DFT results

r2SCAN+rVV10 predicts that silver aluminum phosphide (Ag3AlP2) [P63/mmc, No. 194] has a net spin moment of 0.00 μ_B/atom.
r²SCAN predicts that chromium sulfide (Cr3S4) [I41/amd, No. 141] has a net magnetization of 0.93 T, an abs(P(E_F)) of 100 % and an energy of the lowest non-ferromagnetic order relative to the ferromagnetic state of 46 meV per magnetic atom.
r²SCAN gives a (001) slab of chromium manganese hydride (Cr2Mn3H5) [I4/mmm, No. 139] a surface formation energy of 1.45 J/m².
LDA+U, by the generalised Bloch theorem gives zinc manganese oxide (ZnMn4O5) [I-4, No. 82] a spin-spiral wavelength λ (generalised Bloch theorem) of 16 Å.
diffusion Monte Carlo on cohesion (with LDA's fixed nodes) predicts that SiCl4 [Pbcn, No. 60] has a DMC cohesive energy of 3.51 eV/atom.
r2SCAN+U+rVV10 gives manganese iron indium oxide (MnFe6In5O18) [Pnnm, No. 58] an E_f of -1.80 eV/atom.
r²SCAN predicts that intermetallic HfRh2Sn2 [Pmmn, No. 59] has a mean atomic volume of 19.4 Å^3/atom.
r2SCAN+U gives cadmium iron vanadium oxide (CdFe4V2O12) [P63/mmc, No. 194] a mean atomic volume of 12.2 Å^3/atom.
r²SCAN gives LuOsPd [P-1] a density ρ of 14.70 g/cm3, an E_hull (compound itself excluded from the hull) of 89 meV/atom, a crystal binding energy relative to isolated atoms of 6.11 eV/atom and a DOS at E_F of 0.55 per eV per atom.
r²SCAN gives V2CsCTe2 [P4/mmm, No. 123] a mean atomic volume of 24.9 Å^3/atom.
As measured, SiP2O7 (AIII, monoclinic, P21/c) has a density of 3.046 g/cm³ (single crystal, X-ray density, X-ray diffraction). r²SCAN predicts that SiP2O7 [R-3, No. 148] has a density ρ of 2.89 g/cm3, an E_hull (compound itself excluded from the hull) of 7 meV/atom and a crystal binding energy relative to isolated atoms of 5.63 eV/atom.
r²SCAN predicts that intermetallic ZrNiAg2 [P-1, No. 2] has a mean atomic volume of 16.9 Å^3/atom.
r2SCAN+U gives Mo2O3 [P6322] a mean atomic volume of 11.8 Å^3/atom.
r²SCAN predicts that ScGeNbO6 [Pbcn, No. 60] has an E_f of -2.79 eV/atom.
In the lab, Cr2NiO4 (spinel, Fd-3m) shows an optical gap of 1.8 eV (ceramic, 298 K, direct-transition plot, UV-Vis absorption). r2SCAN+U gives tetragonal spinel Cr2NiO4 a calculated band gap of 1.91 eV.
r2SCAN+rVV10 gives the (001) surface of AgAl2SbSe2 [I-4m2] (remark: may be polar) a surface formation energy of 1.08 J/m².
r²SCAN predicts that Ni6Ir [C2/m] has a mean atomic volume of 11.2 Å^3/atom.
r2SCAN+rVV10 predicts that bismuth molybdenum oxide (BiMoO4) [P-1, No. 2] has a maximum local magnetic moment of 0.42 Bohr magnetons and an abs(P(E_F)) of 0.00 %.
r2SCAN+rVV10 gives Sb2Se2S (201) [Pnma, No. 62] a surface formation energy of 0.29 J/m².
GGA-PBEsol gives Mn3TiHfSiH3 [P63mc, No. 186] an E_f of -0.43 eV/atom.
Measurements on YF3 (Pnma) find a volume of 11.95 Å³/atom (diffraction). r2SCAN+rVV10 predicts that yttrium fluoride (YF3) [Cmcm, No. 63] has a mean atomic volume of 11.8 Å^3/atom.
r²SCAN predicts that gallium titanium nitride (GaTiN2) [P3m1, No. 156] has a maximum local magnetic moment of 0.60 Bohr magnetons, a net magnetization of 0.27 T, an abs(P(E_F)) of 95 % and an energy of the lowest non-ferromagnetic order relative to the ferromagnetic state of 12 meV per magnetic atom.
r²SCAN predicts that Sr5GeAs2 [P21/c, No. 14] has a calculated smallest valence-to-conduction band separation at the same k-point of 0.22 eV.
r2SCAN+U predicts that FeSiP3O11 [R-3c, No. 167] has a density ρ of 2.99 g/cm3 and an E_hull (compound itself excluded from the hull) of -8 meV/atom.